DFT results

## rhombohedral AgCuF6 in R-3, Zn_{Cu} defect, substitution level 1/4
HSE06 results
calculated widest gap in the density of states around E_F: 1.140 eV
calculated ε(lowest unoccupied) − ε(highest occupied): 0.000 eV
net spin magnetic moment per cell: 1 Bohr magnetons
largest local magnetic moment (spin contribution): 1.244 Bohr magnetons

## KLaTi2O6 in C2/m, neutral O vacancy (2-fold site), 30-atom cell
HSE06 results
calculated widest gap in the density of states around E_F: 3.733 eV
calculated ε(lowest unoccupied) − ε(highest occupied): 1.480 eV

## rhombohedral ZnNbF6 in R-3, F_{i}[0] defect, 32-atom simulation cell
GGA-PBEsol results
remark: doubtful: the average over energy may be far from the value at the Fermi level itself, and can even change the other way
density of electronic states g(E) within roughly 0.4 eV on either side of the Fermi level: 0.866 states/eV per atom

## tetragonal Ta2NbO6 in P42/mnm, Sc_{Nb} defect, substitution level 1/4
PBEsol+DMFT results
largest long-lived d-shell local moment in the paramagnetic state: 0.382 Bohr magnetons
max. instantaneous d moment: 1.478 Bohr magnetons

## La2Ni3IrGe4 in P4mm, neutral Ir-on-Ni antisite (5-fold site), 30-atom cell
HSE06 results
density of electronic states g(E) within roughly 0.4 eV on either side of the Fermi level: 0.466 states/eV per atom

## hexagonal W3MoSe2Te6 in P-6m2, V_{Te}[0] defect (site 1 of 3), 36-atom simulation cell
HSE06 results
calculated widest gap in the density of states around E_F: 0.828 eV
calculated ε(lowest unoccupied) − ε(highest occupied): 0.828 eV

## tetragonal TiAl2 in I41/amd, Cr_{Al} defect (next to 8 Al and 4 Ti), substitution level 1/16
r²SCAN results
lattice constant a: 3.945 Å
lattice constant c: 23.95 Å
average distance from the dopant site to its 12 nearest neighbors: 2.745 Å
atomic volume change ΔΩ/Ω_0: -1.109 %

## Mg2BrI3 in Pm, sheet, 2 layers
r²SCAN+D3(BJ) results
electron effective mass m*: 0.42 mₑ

## rhombohedral CuSnO3 in R-3
r²SCAN results
net magnetization: 0.2 Bohr magnetons per atom

## monoclinic AlIn2GaTeSeS2 in Pm
AM05 results
electron effective mass m*: 0.34 mₑ

## trigonal Sc2GaF9 in P-3m1
TASK results
remark: doubtful
electron effective mass m*: 5.57 mₑ

## Cs2CuMnCl6 in I4/mmm
r²SCAN results
volume: 26 Å³ per atom

## monoclinic CaMg3Zn8 in Cm, V_{Zn}[0] defect (site 3 of 4), 36-atom simulation cell
v2-sregTM results
density of electronic states g(E) within roughly 0.4 eV on either side of the Fermi level: 0.312 states/eV per atom

## tetragonal Rb2CdCl2Br2 in I4/mmm
PET-OMAD-S (machine-learned potential) results
single-crystal elastic constant C44: 3.79 GPa
Poisson's ratio (Voigt–Reuss–Hill average): 0.330
polycrystalline longitudinal sound velocity: 2.776 km/s
v_t (polycrystal): 1.399 km/s
elastic-constant Debye temperature T_D: 146.3 K

## monoclinic LiPbBr3 in P21/m, Ga_{Pb} defect, substitution level 1/6
GGA-PBEsol results
remark: doubtful: it relaxed to a cell whose proportions differ from the given one's by over 8%
net spin magnetic moment per cell: 1 Bohr magnetons
largest local magnetic moment (spin contribution): 0.353 Bohr magnetons

## TiNi7 in P-6m2, neutral Ti-on-Ni antisite (site 1 of 3), 24-atom cell
r²SCAN+rVV10 results
density of electronic states g(E) within roughly 0.4 eV on either side of the Fermi level: 0.981 states/eV per atom
spin polarisation near the Fermi level: -41.61 %
net spin magnetic moment per cell: 4.662 Bohr magnetons
largest local magnetic moment (spin contribution): 0.766 Bohr magnetons

## CaMgY2 in P4/mmm, (110) surface, 7.9 Å film
vdW-DF3-opt2 results
remark: doubtful: it includes the strain energy of another functional's geometry
surface energy γ: 0.9 J m-2

## Nb2AlC MAX phase
PBEsol+SOC results
density of electronic states g(E) within roughly 0.4 eV on either side of the Fermi level: 0.376 states/eV per atom

## cubic PdIn in Pm-3m, Ga_{Pd} defect, substitution level 1/16
GGA-PBEsol results
remark: doubtful
substitution energy E_sub: 1.7 eV

## hexagonal PdNi5 in P-62m, (10-10) surface, film 15.1 angstroms in thickness
v2-sregTM results
vacuum work function: 4.5 eV

## V3O7 in Pmmn, neutral V vacancy (8-fold site), 40-atom cell
r²SCAN+D3(BJ) results
calculated widest gap in the density of states around E_F: 1.714 eV
calculated ε(lowest unoccupied) − ε(highest occupied): 1.714 eV

## VO in P4/nmm, (100) surface, 7.0 Å film
WC results
remark: doubtful: it includes the strain energy of another functional's geometry
surface energy γ: 1.4 J m-2

## BaCu2InSe2S2 in Fmm2
MACE-MPA-0 (machine-learned potential) results
max. Γ phonon freq. (computed cell): 295.1 1/cm
excess enthalpy over a mechanical mixture of I-42m BaCu2InS4 and I-42m BaCu2InSe4: 4.502 meV per atom

## tetragonal Cu4Ni in I4/m
GGA-PBEsol results
bulk modulus B: 181 GPa

## hexagonal BaSr in P63/mmc, V_{Ba}[0] defect, 36-atom simulation cell
r²SCAN+SOC results
density of electronic states g(E) within roughly 0.4 eV on either side of the Fermi level: 1.495 states/eV per atom

## tetragonal Pt3Al in I4/mcm, Co_{Al} defect, substitution level 1/8
LDA results
density of electronic states g(E) within roughly 0.4 eV on either side of the Fermi level: 0.688 states/eV per atom
spin polarisation near the Fermi level: -17.50 %
largest local magnetic moment (spin contribution): 2.150 Bohr magnetons

## hexagonal YbZnSn in P63mc, (11-20) surface, film 9.2 angstroms in thickness
r²SCAN+rVV10 results
calculated band-gap energy: 0.0 eV
observed: bulk YbZnSn (P63mc): band gap 0 eV (metallic, no gap)

## tetragonal TaCoAl5 in P4/mmm, Cu_{Co} defect, substitution level 1/4
GGA-PBEsol results
substitution energy E_sub: 1.4 eV

## orthorhombic FeCo3Ge in Cmcm, (001) surface, film 4.0 angstroms in thickness
optB88-vdW results
vacuum work function: 4.6 eV

## orthorhombic CsBi2F7 in Cmmm, (100) surface, film 10.9 angstroms in thickness
r²SCAN+SOC results
calculated direct gap E_g,dir: 3.018 eV

## Ti2C in P-3m1, (10-10) surface, 10.5 Å film
AM05 results
vacuum work function: 2.0 eV

## triclinic Ba2LaRuO6 in P-1
HISS results
remark: not the ground state; doubtful: differences from other cells or methods may come from unequal k-meshes, smearings or other settings
largest local magnetic moment (spin contribution): 2.016 Bohr magnetons
observed: ordered moment 1.96 μB (powder, for Ru, neutron diffraction)